Computed values

Nb3MoRu5Co3 (space group Pmm2); DFT (LDA); V/N: 13.4 Å3/atom
CaGa2SnO6 (space group R-3), pressure: 3 GPa; PBEsol+D3(BJ); V/N: 12.6 Å3/atom
alpha-cristobalite silicon(IV) oxide (space group P41212); DFT (r2SCAN); V/N: 14.3 Å3/atom; vs measured: volume 14.27 Å³/atom (296 K, diffraction)
yttrium platinum antimonide (space group F-43m); SevenNet-l3i5 (machine-learned potential); V/N: 24.2 Å3/atom; vs measured: volume 23.05 Å³/atom (diffraction)